Crystal, Symmetry, System, Theory, Remark, Result, measured
ZnSnN2, P21/c, -, rev-vdW-DF2, -, atomic volume 14 A^3/atom, -
orthorhombic yttrium tantalate, No. 36, -, revTPSS, doubtful: it includes the strain energy of another functional's geometry, enthalpy of formation -3.2 eV/atom, "YTaO4 (M' monoclinic, P2/c): formation enthalpy -2067 kJ/mol (powder, 298 K, oxide melt solution calorimetry with literature oxide enthalpies)"
cubic KCs2AsF6, No. 225, -, N12-SX, -, theoretical bandgap 6.1 eV, -
tetragonal CuAg7, No. 123, +1% biaxial strain in the (110) plane, r2SCAN, -, atomic volume 17 A^3/atom, -
hexagonal Ag2Sr2PSb, No. 187, at 0.5 GPa, HSE12, doubtful, theoretical minimum direct band gap 0.490 eV, -
Hf2IrRhCo2Ga2, P-4m2, -, PBEsol, -, enthalpy of formation -0.6 eV/atom, -
orthorhombic AuAg3Pd4Pt, No. 44, +2.25% shear strain between [001] and [100], PBEsol, -, theoretical bandgap 0.0 eV, -
FeCoPtNi5, Pmm2, -, PBEsol, -, enthalpy of formation -0.1 eV/atom, -
YPd5Al4, P4/mmm, -0.75% uniaxial strain along [100], HSE06, -, theoretical bandgap 0.0 eV, -
hexagonal NiCrGe, No. 194, -, PBEsol+SOC, not the ground state, net spin moment 0.6 μB/atom, -
tetragonal Ag3Ti2, No. 139, -, PBEsol+SOC, -, net spin moment 0.3 μB/atom, -
rhombohedral NbTi2RuN4, No. 160, -, SevenNet-0 (machine-learned potential), without LO-TO splitting, highest optical phonon frequency at Γ 599 cm^-1, -
monoclinic TlTeS, No. 14, -, PET-OMAD-S (machine-learned potential), without LO-TO splitting, highest optical phonon frequency at Γ 255 cm^-1, -
orthorhombic CuFeSi, No. 63, -, r2SCAN, -, density of states N(E) averaged over approximately E_F ± 0.4 eV 0.416 states/eV per atom; maximum spin magnetic moment on a single atom 2.410 Bohr magnetons, -
rhombohedral Mn2Cu2NiO6, No. 146, -, TM, -, maximum spin magnetic moment on a single atom 2.735 Bohr magnetons, -
hexagonal GaZnLa, No. 186, -, HSE06, -, theoretical bandgap 0.0 eV, -
rhombohedral CdHgSTe, No. 160, -, r2SCAN, -, enthalpy of formation -0.4 eV/atom, -
hexagonal AuCdP, No. 194, -, HSE06, -, theoretical bandgap 0.0 eV, -
orthorhombic Ni3CuCo6Ru6, No. 42, -, r²SCAN+rVV10, -, density of states N(E) averaged over approximately E_F ± 0.4 eV 0.910 states/eV per atom; degree of spin polarisation around E_F 0.81 %; maximum spin magnetic moment on a single atom 2.031 Bohr magnetons, -
cubic Cd4Te3Se, No. 215, -0.8% biaxial strain in the (001) plane, PBEsol, -, hole effective mass m_h* harmonically averaged over directions 0.134 mₑ; strain energy per atom 0.622 meV/atom; average in-plane stress (σ_xx + σ_yy)/2 (tensile > 0) -0.345 GPa, -
trigonal In2GeSTe2, No. 156, -, HSE06, -, enthalpy of formation -0.2 eV/atom, -
rhombohedral PbIn2CaCl6, No. 146, -, PET-OMAD-S (machine-learned potential), -, Hill shear modulus 5.57 GPa; Young's modulus (Voigt–Reuss–Hill average) 15.32 GPa; single-crystal elastic constant C11 34.07 GPa; single-crystal elastic constant C12 25.20 GPa; single-crystal elastic constant C13 16.59 GPa; single-crystal elastic constant C33 18.67 GPa, -
monoclinic Al5GaP4As2, No. 8, -1% biaxial strain in the (001) plane, r2SCAN, -, first-shell P bond distance (max.) 2.387 Å; ε_⊥ (normal to the (001) plane) 0.760 %, -
orthorhombic CaBF5, No. 31, -, PBEsol, -, electron effective mass m* 0.71 mₑ, -
chalcopyrite magnesium silicon phosphide, No. 122, "+1% uniaxial strain along [100], other dimensions held", PBEsol, -, theoretical minimum direct band gap 1.151 eV, "unstrained MgSiP2 (chalcopyrite, I-42d): band gap 2.34 eV (UV-vis-NIR transmittance)"
orthorhombic Sc8AsPBi6, No. 71, +0.5% biaxial strain in the (100) plane, SevenNet-l3i5 (machine-learned potential), -, atomic volume 26 A^3/atom, -
orthorhombic ZnCdSeTe, No. 25, -, Stillinger-Weber (force field), -, atomic volume 28 A^3/atom, -
TiSn3S6Se2, C2, -, HSE06, -, theoretical minimum direct band gap 0.949 eV, -
orthorhombic Al3Ga2Sc3N8, No. 35, -, PET-OMAD-S (machine-learned potential), -, enthalpy of formation -1.3 eV/atom, -
monoclinic C5H5ClIN, No. 11, -, HSE06+D3, -, theoretical minimum direct band gap 3.109 eV, -
MgMn2GeO6, R3, -, OFR2, -, net spin moment 0.2 μB/atom, -
monoclinic W2ZrHfC2N2, No. 12, -, HSE06, -, enthalpy of formation -0.5 eV/atom, -